| Compound | Space group | System | Functional | Remark | Electron effective mass m* [m₀] | measured |
|---|---|---|---|---|---|---|
| La2O2Se | P-3m1 | - | DFT (PBEsol) | doubtful | 0.85 | - |
| NaCl-type barium sulfide | - | +0.75% equibiaxial strain in (111) | RPBE | - | 0.47 | - |
| InGaP2 | P3m1 | on the lattice of InAlP2 | DFT (PBE) | - | 0.07 | InGaP2 (alloy, F-43m): electron mass = 0.092 m_e (film, optically detected cyclotron resonance) |
| Ga1 In2 N3 | Immm | in the Sc<sub>2</sub>GaN<sub>3</sub> lattice | DFT (PBEsol) | - | 0.27 | - |
| zinc silicon nitride | R-3m | -1.6% equibiaxial strain in (0001) | DFT (PBE) | - | 0.44 | - |
| rock-salt calcium sulfide | - | under uniaxial strain of -2% in the [001] direction | DFT (PBEsol) | doubtful | 0.40 | - |
| C4 Si3 Ti1 | P-4m2 | +2% equibiaxial strain in (001) | DFT (PBEsol) | - | 0.39 | - |
| indium phosphide | - | pressure: 4 GPa | DFT-LDA | - | 0.07 | InP (F-43m) at ambient pressure: electron mass = 0.077 m_e (at Γ) |